Computed values

crystal, space group, case, experimental value, theory, remark, volume [A^3/atom]
zirconium ruthenium germanide (ZrRu2Ge), "Fm-3m, No. 225", -, -, TM, -, 15.1
Ti-Ir-Bi compound Ti6IrBi, "Pm-3, No. 200", ε_biax = +0.5% in the (001) plane, -, PET-OMat-S (machine-learned potential), -, 17.2
Ta-V-Mo compound TaV2Mo3, "Cmmm, No. 65", -, -, PET-MAD-S 1.6 (machine-learned potential), -, 15.3
Cd4SSe3, "Pm, No. 6", -, -, Stillinger-Weber (force field), -, 26.9
Ni2Al, Cmc21, at 2.5 GPa, -, optB86b-vdW, -, 11.6
Mn-Ir compound MnIr, "Pmma, No. 51", -, MnIr (P4/mmm): volume 13.53 Å³/atom (diffraction), r2SCAN+SOC, not the ground state; doubtful, 12.3
PdCu2Al3, P4/mmm, -, -, rev-vdW-DF2, -, 13.6
GeAs2S4, R-3m, -, -, r2SCAN+rVV10, -, 20.1
Ca2SbN3, "C2/c, No. 15", -, -, r2SCAN+D3(BJ)-ATM, -, 15.7
kesterite Ag2ZnGeS4, I-4, -, -, PET-OMat-S (machine-learned potential), -, 22.1
antiperovskite Sc3AlC, Pm-3m, -, -, GGA-PBEsol, -, 17.8
Hf-In compound Hf3In, "Pm-3n, No. 223", P = 6 GPa, -, r²SCAN, -, 20.6
lanthanum bismuth selenide (La6BiSe12), "R-3, No. 148", -, -, HSE, -, 31.2
calcium mercury oxide (Ca2HgO3), "R-3m, No. 166", -, -, PET-OMat-S+D3(BJ) (machine-learned potential), -, 16.0
sodium lithium hafnium oxide (Na2Li2HfO4), "C2/m, No. 12", -, -, r²SCAN, -, 11.9
copper tantalum nitride (CuTaN2), "P4/mmm, No. 123", -, "CuTaN2 (R-3m): volume 12.38 Å³/atom (293 K, diffraction)", rMS-RPBEl, -, 10.1
KClF6, "R-3, No. 148", +1.5% axial strain in the [11-20] direction, -, GGA-PBEsol, -, 14.8
MoSTe, Cm, +1.5% uniaxial strain along [010], -, rVV10, -, 23.0
copper nickel gold nitride (CuNi2AuN), "P4/mmm, No. 123", -, -, SG4, -, 11.0
PdAuZn, I4mm, -, -, PET-OMAD-S (machine-learned potential), -, 14.8
Hf-Zn-Ni-Al compound HfZnNiAl, "F-43m, No. 216", -, -, SevenNet-l3i5 (machine-learned potential), -, 15.0
CoGe2Al6, "P-62m, No. 189", -, -, BEEF-vdW, -, 16.1
1T-VTe2, P-3m1, -3% biaxial strain in the (0001) plane, unstrained VTe2 (C2/m): volume 24.47 Å³/atom (diffraction), r2SCAN+D3(BJ), -, 25.5
Mn-Co-In compound Mn2CoIn, "F-43m, No. 216", ε_biax = -1% in the (111) plane, -, optPBE-vdW, not the ground state, 14.6